TiCo5Al4 (P4/mmm, No. 123), neutral antisite Ti on the Al sublattice (Ti_Al) (next to 5 Al, 8 Co and 1 Ti), 40-atom simulation cell
functional: DFT-r2SCAN
remark: doubtful: the cells may be in different spin or electronic states, so their differences needn't come from the stated change
density of states within about 0.4 eV of the Fermi energy: 0.369 states/eV per atom
net spin magnetic moment per cell: 5.528 Bohr magnetons
maximum local spin moment: 0.816 Bohr magnetons

stibnite Sb2S3, Ir substitutional on Sb (Ir_Sb) (3-fold site), 1/24 substitution
functional: HSE06+D3(BJ)
calculated max. energy gap near E_F: 1.669 eV
calculated E_LUMO − E_HOMO: 1.669 eV
measured: undoped Sb2S3 (orthorhombic stibnite, Pnma): band gap = 1.7 eV (single crystal, optical absorption)